{"formula": "AgC5N6H3", "sg": "P2_1/c, #14", "case": "uniaxially strained by +1.2% along [001]", "xc": "DFT (r2SCAN)", "remark": "doubtful: two programs disagree under PBEsol", "a-axis length [Å]": 3.541, "experimental value": "AgC5N6H3 (P21/c): a = 3.546, b = 12.373, c = 14.679 Å (single crystal, single-crystal X-ray diffraction, on the paper's own axes)"}
{"formula": "CsCN", "sg": "Pmmn, #59", "xc": "hybrid DFT (HSE06)", "a-axis length [Å]": 4.831, "b [Å]": 6.921, "lattice constant c [Å]": 5.731, "density [g/cm^3]": 2.754, "mean nearest-neighbour (NN) spacing [Å]": 1.853, "experimental value": "CsCN (Pm-3m): density 3.34 g/cm³"}
{"formula": "orthorhombic CdP2", "case": "under an applied pressure of 4 GPa", "xc": "hybrid DFT (HSE06)", "a-axis length [Å]": 9.804, "b [Å]": 5.329, "lattice constant c [Å]": 5.084, "density [g/cm^3]": 4.360, "mean nearest-neighbour (NN) spacing [Å]": 2.262, "shortest P–neighbor distance in the first coordination shell [Å]": 2.142, "experimental value": "CdP2 (Pna21): a = 9.9, b = 5.408, c = 5.171 Å (diffraction, on the paper's own axes); CdP2 (α, Pna21) at ambient pressure: density 4.19 g/cm³ (single crystal, directly measured density)"}
{"formula": "Fe2P2O7", "sg": "C2/m, #12", "case": "uniaxially strained by -0.5% along [010]", "xc": "hybrid DFT (HSE06)", "a-axis length [Å]": 6.518, "b [Å]": 7.942, "lattice constant c [Å]": 4.742, "density [g/cm^3]": 3.934, "mean nearest-neighbour (NN) spacing [Å]": 1.613, "shortest O–neighbor distance in the first coordination shell [Å]": 1.515}
{"formula": "Al2TaC2", "sg": "Immm", "case": "at 3 GPa", "xc": "DFT (r2SCAN)", "a-axis length [Å]": 3.078, "b [Å]": 4.002, "lattice constant c [Å]": 9.476, "density [g/cm^3]": 7.366, "mean nearest-neighbour (NN) spacing [Å]": 2.048, "shortest Ta–neighbor distance in the first coordination shell [Å]": 2.175}
{"formula": "Bi2SSeTe", "sg": "Pm, #6", "xc": "r2SCAN+D3(BJ)", "a-axis length [Å]": 7.220, "b [Å]": 4.181, "lattice constant c [Å]": 10.20, "density [g/cm^3]": 7.241, "mean nearest-neighbour (NN) spacing [Å]": 2.878, "β (conventional cell) [deg]": 102.0}
{"formula": "C4H3FeO4P", "sg": "Cc", "xc": "HSE06+D3", "a-axis length [Å]": 11.81, "b [Å]": 6.889, "lattice constant c [Å]": 9.273, "density [g/cm^3]": 1.852, "mean nearest-neighbour (NN) spacing [Å]": 1.275, "β (conventional cell) [deg]": 106.4, "experimental value": "a = 11.736, b = 6.925, c = 9.335 Å (single crystal, 123 K, single-crystal X-ray diffraction, on the paper's own axes)"}
{"formula": "Fe8Co3Pt2Ni3", "sg": "Amm2, #38", "case": "-0.8% isotropic strain within the (100) plane", "xc": "DFT (PBEsol)", "a-axis length [Å]": 2.608, "b [Å]": 5.088, "lattice constant c [Å]": 27.57, "density [g/cm^3]": 10.80, "mean nearest-neighbour (NN) spacing [Å]": 2.474, "shortest Co–neighbor distance in the first coordination shell [Å]": 2.424}
{"formula": "Fe2TiO4", "sg": "Fd-3m, #227", "xc": "DFT (r2SCAN)", "a-axis length [Å]": 8.453, "density [g/cm^3]": 4.917, "mean nearest-neighbour (NN) spacing [Å]": 1.918, "experimental value": "a = 8.52 Å (H1_1 (spinel type), diffraction), density 4.776 g/cm³ (ulvospinel)"}
{"formula": "InBiS2", "sg": "R-3m, #166", "case": "+1.6% isotropic strain within the (0001) plane", "xc": "DFT (r2SCAN)", "a-axis length [Å]": 3.813, "lattice constant c [Å]": 25.22, "density [g/cm^3]": 6.085, "mean nearest-neighbour (NN) spacing [Å]": 2.663, "shortest Bi–neighbor distance in the first coordination shell [Å]": 2.772, "longest Bi bond length in the first coordination shell [Å]": 2.772}
{"formula": "Ca3Ga4Si2", "sg": "C2/m, #12", "xc": "DFT (r2SCAN)", "a-axis length [Å]": 11.40, "b [Å]": 4.150, "lattice constant c [Å]": 8.424, "density [g/cm^3]": 3.827, "mean nearest-neighbour (NN) spacing [Å]": 2.657, "β (conventional cell) [deg]": 97.54}
{"formula": "Ta4VPd", "sg": "Amm2, #38", "case": "uniaxially strained by +1% along [100]", "xc": "DFT (r2SCAN)", "a-axis length [Å]": 3.280, "b [Å]": 4.638, "lattice constant c [Å]": 13.21, "density [g/cm^3]": 14.56, "mean nearest-neighbour (NN) spacing [Å]": 2.710, "shortest Ta–neighbor distance in the first coordination shell [Å]": 2.646}
{"formula": "Ba2SrTi3O9", "sg": "Amm2", "case": "-1.5% biaxial strain in the (010) plane", "xc": "DFT (PBEsol)", "a-axis length [Å]": 3.876, "b [Å]": 16.96, "lattice constant c [Å]": 5.553, "density [g/cm^3]": 5.911, "mean nearest-neighbour (NN) spacing [Å]": 2.058, "shortest Ba–neighbor distance in the first coordination shell [Å]": 2.715}
{"formula": "Nb2RuIrO8", "sg": "Imm2, #44", "case": "+1% isotropic strain within the (001) plane", "xc": "DFT (r2SCAN)", "a-axis length [Å]": 6.855, "b [Å]": 6.864, "lattice constant c [Å]": 5.821, "density [g/cm^3]": 7.361, "mean nearest-neighbour (NN) spacing [Å]": 1.977, "shortest Nb–neighbor distance in the first coordination shell [Å]": 1.918}
{"formula": "Lu2NBi", "sg": "P4/nmm", "case": "at 4 GPa", "xc": "DFT (r2SCAN)", "a-axis length [Å]": 4.380, "lattice constant c [Å]": 8.683, "density [g/cm^3]": 11.42, "mean nearest-neighbour (NN) spacing [Å]": 2.417, "shortest N–neighbor distance in the first coordination shell [Å]": 2.144, "longest N bond length in the first coordination shell [Å]": 2.283}
{"formula": "SnBiTe3", "sg": "R-3, #148", "xc": "rev-vdW-DF2", "a-axis length [Å]": 7.537, "lattice constant c [Å]": 21.68, "density [g/cm^3]": 6.639, "mean nearest-neighbour (NN) spacing [Å]": 2.874}